Computed values

At the r2SCAN level, La₃CoN₅ in I4/mcm, tetragonal shows a density ρ of 6.89 g/cm3, a cohesive energy of 5.42 eV/atom and a density of states at the Fermi level of 0.439 per eV per atom.
According to PBE, antiperovskite La₃AlC has a computed Eg of 0.00 eV.
According to r2SCAN, ZrMnCoNi in F4̄3m, cubic has a volume of 14.5 A^3/atom.
At the r2SCAN level, La₄Cu₃RuO₁₂ in P1̄, triclinic shows a volume of 12.1 A^3/atom.
At the HSE06 level, Na₂RuTaO₆ in P2₁/c, monoclinic shows a maximum on-site magnetic moment of 1.56 μ_B, a net magnetization of 0.00 T and an energy by which FM order is favored over the best competing order of -91 meV per magnetic atom.
According to r2SCAN with spin-orbit coupling, self-consistent, AcMnGe in I4₁md, tetragonal has a magnetic anisotropy constant K (r²SCAN, self-consistent) of 0.42 MJ/m³ and a magnetocrystalline anisotropy energy (MAE) per magnetic atom from self-consistent r²SCAN calculations of 0.205 meV.
At the r2SCAN level, VWC₂ in P6̄m2, hexagonal shows a total magnetic moment per atom of 0.00 μB/atom.
According to DD-r2SCANH with spin-orbit coupling, PtSiS in Pca2₁, orthorhombic has a computed Eg of 1.80 eV.
At the r2SCAN+D4 level, BiCl₃ in P2₁/m, monoclinic shows a volume of 29.9 A^3/atom. In the lab, BiCl3 (Pna21) shows a volume of 27.58 Å³/atom (diffraction).
According to r2SCAN+U, calcite-type FeBO₃ has a bulk elastic modulus of 196 GPa. In experiments on it, the bulk modulus is 188 GPa (synchrotron powder XRD in a diamond anvil cell at room temperature).
According to r2SCAN, SrGe in Pnma, orthorhombic has a volume of 28.6 A^3/atom. Experiment gives SrGe (Cmcm) a volume of 28.46 Å³/atom (diffraction).
At the DD-r2SCANH with spin-orbit coupling level, LiLuO₂ in R3̄m, rhombohedral shows a computed Eg of 7.36 eV.
At the r2SCAN level, NaTaO₃ in Cmcm, orthorhombic shows a density ρ of 7.11 g/cm3, a ΔE vs. competing phases of -53 meV per atom and a cohesive energy of 6.41 eV/atom. When NaTaO3 (Pnma) is measured, the density is 7.127 g/cm³ (single crystal).
According to PBE, half-Heusler ScNiSb has a volume of 19.1 A^3/atom.
At the r2SCAN+rVV10 level, CuHg₂InTe₄ in I4̄2m, tetragonal shows a total magnetic moment per atom of 0.00 μB/atom.
At the HSEsol level, CdGa₂SiN₄ in I4̄, tetragonal shows a total magnetic moment per atom of 0.00 μB/atom.
According to HSE06, BaInGaH2 in P3m1 has a computed Eg of 0.00 eV.
According to r2SCAN, Th₂CBiN in Cmme, orthorhombic has a density ρ of 9.72 g/cm3, a ΔE vs. competing phases of 260 meV per atom, a cohesive energy of 6.22 eV/atom and a density of states at the Fermi level of 0.53 per eV per atom.
According to r2SCAN, Cs3RbTe2 in Pmc21 has a total magnetic moment per atom of 0.00 μB/atom.
At the r2SCAN level, MgMoAl₄ in F4̄3m, cubic shows a modulus of rigidity (G) of 94 GPa and a Young's modulus of elasticity of 222 GPa.
According to r2SCAN, LiMgIr₂As in Cc, monoclinic has a volume of 17.5 A^3/atom.
At the r2SCAN level, HfCo₃ in Pm3̄m, cubic shows a total magnetic moment per atom of 0.70 μB/atom. When HfCo3 (C15, Fd-3m) is measured, the saturation moment per atom is 0.09 μB.
According to HSEsol, KCaBi in P4/nmm has a computed minimum direct band gap of 1.61 eV, a density ρ of 4.00 g/cm3 and a ΔE vs. competing phases of -52 meV per atom.
At the DD-r2SCANH with spin-orbit coupling level, Sr2SnS4 in Ama2 shows a computed Eg of 4.31 eV.